GAM predicts that ordered In₀.₂₅Al₀.₇₅Sb (Cm) has a cell volume per atom of 32.6 Å3/atom.

PET-OMAD-S (machine-learned potential) gives PtRu₃ (Pm3̄m) a cell volume per atom of 13.7 Å3/atom.

DFT (LDA) predicts that W₄SiC₃ (Fmm2) (remark: doubtful: it includes the strain energy of another functional's geometry) has a formation energy from the elements of 0.13 eV/atom.

r2SCAN+D3(BJ) predicts that CsCdBiBr₆ (P312) (remark: without LO-TO splitting) has an ω_max(Γ) of 163 cm⁻¹.

In experiments on YNbO4 (C2/c), the volume is 12.22 Å³/atom (diffraction). MACE-MPA-0 (machine-learned potential) gives yttrium orthoniobate (YNbO₄) (Cmmm) a cell volume per atom of 13.8 Å3/atom.

As measured, unstrained GeO2 (rutile, P42/mnm) has a band gap of 4.6 eV (single crystal, spectroscopic ellipsometry). hybrid DFT (HSE06) gives α-cristobalite GeO2 (P41212) (+1% biaxial strain in the (110) plane) a computed energy gap of 5.47 eV.

HISS predicts that Mo₅W (P4/mmm) has a computed energy gap of 0.00 eV.

DFT (PBEsol) gives BaMgAl (I4/mmm) ([110] axis strained uniaxially by -1%) (remark: without LO-TO splitting) an ω_max(Γ) of 295 cm⁻¹.

DFT (r2SCAN) gives MgV₂S₆ (C2/m) a minimum first-shell coordination distance d_min of S of 2.066 Å and a distance from S to its farthest first-shell neighbor of 2.739 Å.

DFT (r2SCAN) gives ordered Si₂.₅Ge₁.₅C (Cm) a lowest optical phonon frequency at Γ (imaginary shown as negative) of 98.37 cm⁻¹.

MACE-MPA-0 (machine-learned potential) gives Cu₂GeS₂Se (Imm2) (-0.5% equibiaxial strain in (001)) a total energy per atom referenced to zero strain of 0.231 meV/atom and a mean in-plane stress (negative in compression) of -0.374 GPa.

In experiments on CaWO4 (I41/a), the thermal conductivity is 4.6 W/(m K) (single crystal). PET-OMAD-S (machine-learned potential) predicts that calcium wolframate (CaWO₄) (I4₁/a) has a lattice thermal conductivity at 300 K, averaged over x, y and z of 2.088 W/(m K), a lattice thermal conductivity perpendicular to the c axis at 300 K of 2.231 W/(m K), a lattice thermal conductivity parallel to c (300 K) of 1.802 W/(m K) and a lattice thermal conductivity (κ_xx + κ_yy + κ_zz)/3 at 300 K with one isotope per element of 2.093 W/(m K).